We ran r²SCAN on Ca5B3O9F in Cm and found that its volume is 12.6 Å³ per atom. In experiments on it, the volume is 12.59 Å³/atom (diffraction).
When strontium osmium boride (SrOsB4) in Cmmm is calculated with a learned potential, Reuss's bound at 300 K, on a structure that the potential relaxed and DFT didn't, the Reuss bulk modulus at 300 K by a learned potential is 181 GPa.
When Mg2CaTeO6 in R3 is calculated with HSE, the theoretical band gap is 4.97 eV.
When Ti2CN4 in P-3m1 is calculated with r²SCAN+rVV10, the formation energy is -1.07 eV per atom.
We ran r²SCAN+D4 on demicheleite-(Br) (BiSBr) and found that its magnetic moment is 0.00 μB per atom.
When PbSO4 in Cmcm is calculated with HSE, the theoretical least direct gap is 5.91 eV.
When LiZr2RhIn2 in P4/mmm is calculated with GGA-PBEsol, the density is 7.74 g/cm³ and the states at Fermi level is 1.05 per eV per atom.
We ran r²SCAN on TiRhAu2 intermetallic in Pmmn and found that its density is 14.29 g/cm³, its cohesive energy is 4.67 eV/atom and its states at Fermi level is 0.689 per eV per atom.
When FeSbS in P21/c is calculated with r²SCAN, the density is 7.05 g/cm³, the energy above competing phases is 114 meV/atom and the cohesive energy is 3.64 eV/atom. As measured, it has a density of 6.978 g/cm³ (gudmundite, 298 K, X-ray diffraction).
When lithium zinc nitride (LiZnN) in P42/mmc is calculated with rev-vdW-DF2, the magnetic moment is 0.00 μB per atom.
When CuBe2AlB2 in P-4m2 is calculated with GGA-PBEsol, the phonon-limited resistivity at 300 K is 7.8 μΩ cm.
We ran r²SCAN on strontium calcium niobium oxide (Sr3CaNb2O9) in P-3c1 and found that its formation energy is -3.23 eV per atom.
When wolframite InTaO4 in P2/c is calculated with r²SCAN, the electron effective mass is 1.12 electron masses.
When rubidium thallium fluoride (RbTl2F3) in P4/mmm is calculated with r²SCAN, the density is 7.98 g/cm³, the energy above competing phases is 96 meV/atom and the cohesive energy is 3.37 eV/atom.
When Zn3Te2I2 in Pmn21 is calculated with r²SCAN+D4, the electron effective mass is 0.23 electron masses.
We ran r²SCAN+rVV10 on VO(PO4) in C2/m and found that its magnetic moment is 0.00 μB per atom.
We ran r²SCAN on Ti9Sr7P4O16 in I4mm and found that its formation energy is -2.85 eV per atom.
When K4CdP2 in R-3m (element: K) is calculated with r²SCAN+rVV10, harmonic, the lowest optical phonon at Γ (negative if imaginary) by r2SCAN is 52 cm⁻¹, the highest phonon at Γ without the LO shift by r2SCAN is 349 cm⁻¹, the lowest phonon among the waves that double the cell (negative if imaginary) by r2SCAN is 29 cm⁻¹, the most imaginary phonon (negative, or 0 if there is none) by r2SCAN is 0 cm⁻¹, the top of the phonon spectrum by r2SCAN is 380 cm⁻¹ and the mean phonon frequency by r2SCAN is 127 cm⁻¹. Experiment gives it a highest zone-centre phonon of 355 cm⁻¹ (powder, far-infrared absorption).
When potassium cadmium antimonide (KCdSb) in P63/mmc is calculated with r²SCAN, the volume is 34.6 Å³ per atom.
We ran r²SCAN on magnesium platinum selenide (MgPtSe) in F-43m and found that its volume is 19.2 Å³ per atom.
When MgPbGe2O6 in C2/c (temperature: 300) is calculated with Boltzmann equation in PET-MAD, on a structure that the potential relaxed and DFT didn't, the mean lattice thermal conductivity at 300 K by the Boltzmann equation in a learned potential is 2.88 W/(m K), the lattice thermal conductivity in its best direction at 300 K by the Boltzmann equation in a learned potential is 3.22 W/(m K), the lattice thermal conductivity in its worst direction at 300 K by the Boltzmann equation in a learned potential is 2.60 W/(m K), the ratio of the best direction's lattice thermal conductivity to the worst's at 300 K by the Boltzmann equation in a learned potential is 1.24, the mean lattice thermal conductivity with one isotope of each element at 300 K by the Boltzmann equation in a learned potential is 2.89 W/(m K) and the mean width of the phonons, as a share of their frequency, at 300 K by the Boltzmann equation in a learned potential is 2.6 %.
When thallium scandium telluride (TlScTe2) in I4/mcm is calculated with r²SCAN+rVV10, the density is 6.27 g/cm³ and the cohesive energy is 3.80 eV/atom.
When yttrium indium sulfide (YInS2) in R-3m is calculated with r²SCAN, the mean hole mass in r2SCAN is 0.32 mₑ, the density-of-states mass of the electrons is 2.36 mₑ, the electron mass in the lightest direction is 0.75 mₑ, the electron mass in the heaviest direction is 1.21 mₑ, the electrons' distance to the next band at their edge is 0.14 eV and the density-of-states mass of the holes is 0.37 mₑ.
When rubidium scandium selenide (RbScSe2) in R-3m is calculated with r²SCAN, the electronic permittivity is 5.78.
When sodium cadmium antimonide (NaCdSb) in Pnma is calculated with optB86b-vdW, the magnetic moment is 0.00 μB per atom.
We ran r²SCAN with independent particles and HSE06's gap, where absorption reaches 1 per μm on cubic ZrOS (remark: by direct transitions alone, 0.70 eV above the indirect gap) and found that its photon energy at which absorption reaches 1 per μm is 4.24 eV.
When Pd3GaAl5 intermetallic in P3m1 is calculated with r²SCAN, the theoretical band gap is 0.00 eV.
When NbZn2Ga in I4/mmm is calculated with r²SCAN, the formation energy is -0.12 eV per atom.
When MoCrB2 in I41md is calculated with GGA-PBE, the magnetic moment is 0.00 μB per atom.
When schafarzikite-type MgSb2O4 is calculated with r²SCAN, the electronic permittivity by r2SCAN is 4.21.
When CsIBr2 in Pbam is calculated with r²SCAN+rVV10, the volume is 40.8 Å³ per atom.
When cesium gold selenide (CsAuSe) in Cmcm is calculated with HSE, the theoretical band gap is 2.60 eV.